First-principles data

## tetragonal CuBe₂GaSe₄ (space group I4̄, #82)
DFT-r2SCAN results
formation energy: -0.74 eV/atom

## orthorhombic NiPt₃O₆ (space group Cmmm, #65)
r2SCAN+U results
formation energy: -0.82 eV/atom

## hexagonal Au₂HgGa₂ (space group P6₃/mmc, #194)
DFT-r2SCAN results
formation energy: -0.13 eV/atom

## orthorhombic MgTe₂O₅ (space group Pbcn, #60)
PBE0 results
formation energy: -1.48 eV/atom

## orthorhombic Fe₃Zn₅ (space group Cmmm, #65)
DFT-r2SCAN results
formation energy: -0.01 eV/atom

## K2Sb4O11 (space group C2/m)
r2SCANh results
formation energy: -1.66 eV/atom

## tetragonal Zr₃Te₂ (space group I4/mmm, #139)
r2SCAN+rVV10 results
formation energy: -0.85 eV/atom

## tetragonal Y₅S₄Br (space group I4/m, #87)
DFT-r2SCAN results
formation energy: -2.00 eV/atom

## orthorhombic Nb₆Si₅ (space group Ibam, #72)
DFT-r2SCAN results
formation energy: -0.63 eV/atom

## Si2Se (space group Cmcm)
r2SCAN+D4 results
formation energy: -0.20 eV/atom

## tetragonal Cu₇Ag (space group P4/mmm, #123)
DFT-r2SCAN results
formation energy: 0.05 eV/atom

## tetragonal SrLa₄Te₅ (space group I4/m, #87)
r2SCAN+rVV10 results
formation energy: -1.86 eV/atom

## orthorhombic Sr₂Au₉Zn₃ (space group C222, #21)
r2SCAN+rVV10 results
formation energy: -0.45 eV/atom

## tetragonal LaNi₄Au₈ (space group I4/mmm, #139)
DFT-r2SCAN results
formation energy: -0.22 eV/atom

## rhombohedral Tl₃MnO₆ (space group R3̄, #148)
DFT-r2SCAN results
formation energy: -1.09 eV/atom

## Ac3PbC (space group Pm-3m)
r2SCAN+rVV10 results
formation energy: -0.38 eV/atom

## Heusler ScNi₂Al
revTPSS results
formation energy: -0.60 eV/atom

## orthorhombic LaTiO3 (space group Pnma)
r2SCAN+rVV10 results
formation energy: -3.59 eV/atom

## monoclinic CuGeO₃ (space group P2₁/c, #14)
r2SCAN+U results
formation energy: -1.41 eV/atom

## Ca2HfO4 (space group Pbam)
DFT-r2SCAN results
formation energy: -3.53 eV/atom

## rock-salt HfN
DFT-r2SCAN results
formation energy: -1.88 eV/atom
measured: formation enthalpy -369.3 kJ/mol, or -1.914 eV/atom (298 K)

## orthorhombic Mn₅Fe (space group Cmmm, #65)
DFT-r2SCAN results
formation energy: 0.04 eV/atom

## BaCaGa4O8 (space group P-31m)
DFT-r2SCAN results
formation energy: -2.45 eV/atom

## orthorhombic NaBa₂O (space group Cmme, #67)
rev-vdW-DF2 results
formation energy: -1.39 eV/atom

## orthorhombic LaCrO₃
r2SCAN+U results
formation energy: -3.20 eV/atom
measured: formation enthalpy -1536 kJ/mol (298.15 K, from solid-state cell emf measured at 875-1175 K)

## orthorhombic La₃SbSe₂ (space group Immm, #71)
DFT-r2SCAN results
formation energy: -2.00 eV/atom

## orthorhombic Zr₄Ni₃Rh (space group Pmm2, #25)
DFT-r2SCAN results
formation energy: -0.55 eV/atom

## tetragonal Sr₃TiO₅ (space group I4/mcm, #140)
DFT-r2SCAN results
formation energy: -3.20 eV/atom

## orthorhombic Ta₂BC (space group Cmcm, #63)
DFT-PBEsol results
formation energy: -0.74 eV/atom

## cubic ZnBe₃Se₄ (space group P4̄3m, #215)
DFT-r2SCAN results
formation energy: -0.89 eV/atom

## SrLu2S4 (space group Pnma)
r2SCAN+rVV10 results
formation energy: -2.44 eV/atom

## orthorhombic LaGaO₃ (space group Pnma, #62)
r2SCAN+rVV10 results
formation energy: -3.04 eV/atom